{"formula": "Mn3Co4Ge", "sg": "I4/mmm", "case": "+0.8% biaxial strain in the (100) plane", "xc": "r2SCAN meta-GGA", "unit-cell parameter c [Å]": 11.49, "mass per unit volume [g cm⁻³]": 8.457, "average nearest-neighbor distance [Å]": 2.457, "smallest first-neighbour distance of cobalt [Å]": 2.451, "longest center-to-vertex distance in the Co coordination polyhedron [Å]": 2.486, "(100) out-of-plane strain [%]": -0.504}
{"formula": "B20 RuGe", "sg": "P2_13", "case": "+1.5% equibiaxial strain in (111)", "xc": "optB88-vdW", "remark": "doubtful: the gap is so narrow that the bands may be crossed or inverted", "calculated minimum direct energy gap [eV]": 0.180, "experimental value": "unstrained RuGe (B20 cubic, P213): band gap 0.15 eV (ceramic, electrical resistivity)"}